First-principles data

formula; space group; observed; method; remark; result
Sc4RhIn3; P4/mmm; -; revTPSS; -; "density 6.38 g/cm3; density of states at the Fermi level 0.62 per eV per atom"
Au1 La1 O3; C2/m; Au1 La1 O3 (Pbcm): volume 15.02 Å³/atom (diffraction); DFT-r2SCAN; -; V/N 15.3 Å³/atom
SrHfO3; Pnma; -; HSE06 with spin-orbit coupling where it matters, over all directions; -; effective mass of electrons 0.69 m₀
Ca4 Ir1 O6; R-3c; ordered moment 0.42 μB (for Ir, 4 K, neutron powder diffraction); DFT-r2SCAN; the magnetic order is undecided; "maximum local magnetic moment 0.46 Bohr magnetons; saturation magnetization 0.08 T; magnitude of the spin polarization at the Fermi level 100 %; E(lowest non-FM order) − E(FM) 4 meV per magnetic atom"
Mn2Sc2O7; Fd-3m; -; DFT-HSE06; -; "theoretical smallest direct band-gap energy Eg,dir 3.03 eV; density 4.75 g/cm3; ΔE vs. competing phases -28 meV/atom"
Ni1 Si1 Ta1; Pnma; -; r2SCAN+rVV10; -; magnetic moment 0.00 μ_B/atom
Ca2 Mg1 P2; Cmc21; -; DFT-r2SCAN; -; V/N 23.6 Å³/atom
Ge1 Na2 O6 U1; P42/m; -; r2SCAN+rVV10; -; magnetic moment 0.00 μ_B/atom